{"compound": "ZnHfN2", "space_group": "Pna2_1", "method": "r²SCAN", "ΔEf [eV atom⁻¹]": -1.12}
{"compound": "Na2La3O(BO3)3", "space_group": "Cm", "method": "r²SCAN", "ΔEf [eV atom⁻¹]": -3.02}
{"compound": "HgPdCl6", "space_group": "R-3", "method": "r2SCAN+rVV10", "ΔEf [eV atom⁻¹]": -0.65}
{"compound": "Au6SBr2", "space_group": "Pmm2", "method": "r2SCAN+rVV10", "ΔEf [eV atom⁻¹]": -0.01}
{"compound": "NbPdP8", "space_group": "P-31c", "method": "r²SCAN", "ΔEf [eV atom⁻¹]": -0.36}
{"compound": "Li5Sn", "space_group": "Immm", "method": "r²SCAN", "ΔEf [eV atom⁻¹]": -0.31}
{"compound": "Ni2Mn3O8", "space_group": "R3m", "method": "r²SCAN", "ΔEf [eV atom⁻¹]": -1.72}
{"compound": "A15 Ti3Ir", "method": "r²SCAN", "ΔEf [eV atom⁻¹]": -0.61}
{"compound": "TiNb2Br7", "space_group": "I4/mmm", "method": "r2SCAN+D4", "ΔEf [eV atom⁻¹]": -1.15}
{"compound": "BaZnGa", "space_group": "Pmma", "method": "r²SCAN", "ΔEf [eV atom⁻¹]": -0.37}
{"compound": "Mn2Fe2Si", "space_group": "P2_12_12_1", "method": "r²SCAN", "ΔEf [eV atom⁻¹]": -0.14}
{"compound": "Rb2Cu3GaTe4", "space_group": "C222", "method": "HSEsol", "ΔEf [eV atom⁻¹]": -0.60}
{"compound": "CeBC3", "space_group": "Pbam", "method": "GGA-PBE", "ΔEf [eV atom⁻¹]": -0.26}
{"compound": "Sr2MnPtO6", "space_group": "Fm-3m", "method": "GGA-PBE", "ΔEf [eV atom⁻¹]": -1.79}
{"compound": "Ti4VSiSb2", "space_group": "I4/mcm", "method": "r²SCAN", "ΔEf [eV atom⁻¹]": -0.65}
{"compound": "Li2(IO3)2(O2)", "space_group": "P1", "method": "r²SCAN", "ΔEf [eV atom⁻¹]": -0.78}
{"compound": "montroseite VO(OH)", "method": "r2SCAN+U", "ΔEf [eV atom⁻¹]": -2.01}
{"compound": "KTlSe2", "space_group": "R-3m", "method": "r²SCAN", "ΔEf [eV atom⁻¹]": -0.71}
{"compound": "SnO2", "space_group": "Cmmm", "method": "HSE", "ΔEf [eV atom⁻¹]": -1.44, "experiment": "SnO2 (P42/mnm): formation enthalpy -590 kJ/mol"}
{"compound": "PdTeI", "space_group": "P42/mmc", "method": "rev-vdW-DF2", "ΔEf [eV atom⁻¹]": 0.05}
{"compound": "Cs5CoO4", "space_group": "I-4", "method": "GGA-PBE", "ΔEf [eV atom⁻¹]": -1.08}
{"compound": "Sr2CoMoO6", "space_group": "R-3", "method": "r2SCAN+rVV10", "ΔEf [eV atom⁻¹]": -2.58, "experiment": "Sr2CoMoO6 (I4/m): formation enthalpy -2423 kJ/mol (powder, 298.15 K, drop solution calorimetry)"}
{"compound": "ordered Zr0.5Ti0.5Al2", "space_group": "P6_3mc", "method": "r²SCAN", "ΔEf [eV atom⁻¹]": -0.49}
{"compound": "Al(CO3)F", "space_group": "P-62c", "method": "HSE", "ΔEf [eV atom⁻¹]": -2.38}
{"compound": "TaNTe", "space_group": "Pmmn", "method": "r2SCAN+rVV10", "ΔEf [eV atom⁻¹]": -0.85}
{"compound": "Ba2P2S6", "space_group": "R-3m", "method": "r2SCAN+rVV10", "ΔEf [eV atom⁻¹]": -1.37}
{"compound": "WRe2OsN", "space_group": "P6_3mc", "method": "r²SCAN", "ΔEf [eV atom⁻¹]": -0.17}
{"compound": "Na2Zn6O7", "space_group": "P-6", "method": "r²SCAN", "ΔEf [eV atom⁻¹]": -1.46}
{"compound": "YNiSb", "space_group": "R-3m", "system": "spin polarization neglected", "method": "r²SCAN", "ΔEf [eV atom⁻¹]": -0.84}
{"compound": "LiMgAlF6", "space_group": "P321", "method": "r²SCAN", "ΔEf [eV atom⁻¹]": -3.73}
{"compound": "Ca2AgZn2P3", "space_group": "P6_3/mmc", "method": "r²SCAN", "ΔEf [eV atom⁻¹]": -0.82}
{"compound": "LaAsTe", "space_group": "P4/nmm", "method": "GGA-PBE", "ΔEf [eV atom⁻¹]": -1.23}